a Cs₃FH₂(100) slab in I4/mmm (d_slab = 4.3 Å) was studied in HSEsol, where its calculated VBM–CBM gap equals 3.14 eV.
a N₅Nb₄(100) slab in I4/m (d_slab = 10.2 Å) was studied in hybrid DFT (HSE06), where its vacuum work function equals 2.99 eV.
Within DFT (r2SCAN), Ni substituting for Si in ilmenite-type ZnSiO3 in R-3 (1 in 14) is found to have a lattice parameter along the a axis of 4.758 Å, a length of lattice vector c of 13.76 Å, an avg. dopant–NN distance (6 neighbors) of 1.866 Å and a volume change per atom of 0.333 %.
A Na-on-Cu substitution in delafossite copper indium oxide in R3̄m (substitution level 1/13) was studied in DFT (PBEsol), where its energy of substitution equals -1.50 eV.
Within DFT (r2SCAN), a neutral C vacancy (site 3 of 3) in Zr2Ti3C5 in R-3m (40-atom cell) is found to have a DOS within ~0.4 eV of E_F of 0.190 states/eV per atom.
Within DFT (r2SCAN), an O₃Sr(100) slab in Aea2 (d_slab = 14.7 Å) is found to have a calculated smallest valence-to-conduction band gap at the same k-point of 2.833 eV.
Fe3Pt in R-3m was studied in DFT (r2SCAN), where its DOS within ~0.2 eV of E_F equals 0.519 states/eV per atom, its Fermi velocity averaged over the Fermi surface equals 5.353 10⁵ m/s, its spin polarisation near the Fermi level equals -48.47 % and its largest on-site spin moment equals 2.939 μ_B. In the lab, Fe3Pt (Pm-3m) shows an ordered moment of 2.7 μB (for Fe).
a Br₅NiRb₂(100) slab in I4mm (d_slab = 18.6 Å) was studied in hybrid DFT (HSE06), where its largest on-site spin moment equals 1.170 μ_B.
Within hybrid DFT (HSE06), an AlCaPt(100) slab in P4/nmm (d_slab = 10.5 Å) is found to have a vacuum work function of 3.48 eV.
an Al₃PdSr(100) slab in I4mm (d_slab = 6.5 Å) was studied in mBEEF (remark: doubtful: it includes the strain energy of another functional's geometry), where its surface energy equals 1.01 J m-2.
A free-standing 2D crystal of Mo₃Nb₂Se₁₀ in Cm (1-layer-thick film) was studied in r2SCAN+D3(BJ), where its ionization potential equals 5.66 eV.
Within DFT (r2SCAN), BaCu₂P₄ in I4/mmm is found to have a DOS within ~0.4 eV of E_F of 0.341 states/eV per atom.
Within TASK, a free-standing 2D crystal of cobalt(II) telluride (CoTe) in P4/nmm (1-layer-thick film) is found to have a DOS within ~0.2 eV of E_F of 1.175 states/eV per atom.
Within DFT (PBEsol), Ca3Al2O6 in I4/mmm (remark: without LO-TO splitting) is found to have a maximum zone-center phonon frequency (no LO-TO splitting) of 760 cm-1.
an AlNOZn(100) slab in Pca2₁ (d_slab = 8.2 Å) was studied in hybrid DFT (HSE06), where its surface energy equals 1.60 J m-2.
Within mBEEF, B₂MoNi in P2₁/m (remark: doubtful: it includes the strain energy of another functional's geometry) is found to have a formation energy per atom of -0.30 eV per atom.
Within PET-OMAD-S (machine-learned potential), a Ga₂MoTa₂(100) slab in P4/mbm (d_slab = 13.4 Å) is found to have a surface energy of 2.57 J m-2.
A neutral vacancy on the Hf sublattice in HfS₂TaTe₂ in P3m1 (24-atom cell, μ_i = μ_i(pure element)) was studied in r2SCAN+D3(BJ), where its defect formation enthalpy ΔH_f equals 4.58 eV.
A neutral vacancy on the Y sublattice in AlGaLaY in F4̄3m (32 atoms per supercell) was studied in DFT (PBEsol), where its DOS within ~0.4 eV of E_F equals 0.589 states/eV per atom.
As substituting for P in Ag2PO4 in Fddd (1 in 6) was studied in DFT (r2SCAN), where its DOS within ~0.4 eV of E_F equals 0.377 states/eV per atom.
Au₇Ca₃Pd₂ in C2/m was studied in DFT (r2SCAN), where its shortest interatomic contact equals 2.736 Å.
Within DFT (PBEsol), Ru substituting for V (12-fold site) in V5Se4 in I4/m (1 in 15) is found to have a DOS within ~0.4 eV of E_F of 0.807 states/eV per atom.
Within r2SCAN+D3(BJ)-ATM, a F-on-O substitution in Cd₂La₂O₂PSb in P4mm (substitution level 1/8) is found to have an energy of substitution of 0.58 eV.
Within HSE06+D3, a free-standing 2D crystal of BrRhTe in P2₁/m (1-layer-thick film) is found to have a calculated smallest valence-to-conduction band gap at the same k-point of 1.675 eV.
Within EAM (force field), Pd₂Pt₃ in I4/mmm is found to have a bulk modulus K of 271 GPa.
CaP₂Sn₂ in R3̄m was studied in HSE03, where its calculated VBM–CBM gap equals 0.00 eV.
Within r2SCAN+rVV10, a neutral Ca vacancy (7-fold site) in Ca5Al4 in C2/m (36-atom cell) is found to have a DOS within ~0.4 eV of E_F of 0.691 states/eV per atom.
A Ge-on-Sn substitution in Au₂PtSn₃ in R3̄c (substitution level 1/12) was studied in r2SCAN+SOC, where its DOS within ~0.4 eV of E_F equals 0.350 states/eV per atom.
Within DFT (r2SCAN), a Co-on-Sn substitution in kesterite CZTSe in I4̄ (substitution level 1/5) is found to have a lattice parameter along the a axis of 5.658 Å, a length of lattice vector c of 11.33 Å, an avg. dopant–NN distance (4 neighbors) of 2.385 Å and a volume change per atom of -1.902 %.
Within PET-OMAD-S (machine-learned potential), As₄HfTiW₂ in Cm is found to have a G_Hill of 81.21 GPa, a Hill Young's modulus E_H of 205.8 GPa, a highest Γ-point phonon frequency of the simulation cell of 307.2 cm-1, an E_mix (ref. TiWAs₂ and HfWAs₂, both Pmc21) of 10.07 meV atom⁻¹, a Poisson's ratio ν_H in the Hill approximation of 0.267 and a polycrystalline longitudinal elastic wave velocity v_l of 4.841 km/s.
Mo₃ReS₉TeW in Cm was studied in rVV10, where its formation energy per atom equals -0.74 eV per atom.
Within hybrid DFT (HSE06), a Bi-on-Si substitution in wurtz-stannite Cu₂MnSe₄Si (substitution level 1/4) (remark: doubtful: it includes the strain energy of another functional's geometry) is found to have an energy of substitution of 1.81 eV.